Simulation summary

ZnTlGaO₄ [R3m, No. 160], neutral Tl-on-Ga antisite, 28-atom cell, from the pure elements; SevenNet-l3i5 (machine-learned potential); formation enthalpy 3.53 eV
SnC [P6₃mc, No. 186], neutral C vacancy (site 2 of 2), under +0.8% of biaxial strain in the (0001) plane, 32-atom cell, C-rich; DFT-PBE (remark: doubtful: it includes the strain energy of another functional's geometry); formation enthalpy 0.09 eV
Ti3Pt3Ge2Si [I-4m2]; DFT-PBE; volume 17.6 Å^3/atom
inverse perovskite Ba₃PbO; PBE+D3(BJ); E_form -1.45 eV per atom
wurtzite BP(10-10), 13.8 Å film; DFT-PBE; avg. NN distance r_NN 1.931 Å; separation of the film's two opposite outermost atomic planes 12.04 Å; shortest interatomic distance d_min 1.832 Å
Ta₂PdS₆ [C2/m, No. 12], freestanding sheet, 1 layer; DFT (LDA); E_vac − E_F 5.87 eV
WSSe [P-3m1, No. 164], freestanding sheet, 1 layer; LDA+SOC (remark: doubtful); E_vac − E_VBM 5.09 eV
alpha-SnO [P4/nmm], sheet, 1 layer; rev-vdW-DF2; calculated bandgap energy 3.03 eV; vs measured: SnO (P4/nmm): optical gap = 4.2 eV (nanostructure, 1 layer, electron energy-loss onset)
CuBi [P6₃/mmc, No. 194], Mg dopant on a Bi site, 1 in 16; DFT-PBEsol; a-axis lattice constant 4.333 Å; length of lattice vector c 5.059 Å; average distance from the dopant site to its 6 nearest neighbors 2.790 Å; change in average atomic volume -1.132 %
ScGaAlN3 [I4mm]; DFT-PBEsol; calculated smallest valence-to-conduction band gap at the same k-point 0.716 eV
VNi₂, film, in (001) orientation,, about 8 Å thick; DFT-PBE; density of states within about 0.2 eV of the Fermi energy 1.411 states/eV per atom
Sn3Ge3N8 [R3], neutral O interstitial, 28-atom cell, from the pure elements; DFT-PBEsol; formation enthalpy -0.66 eV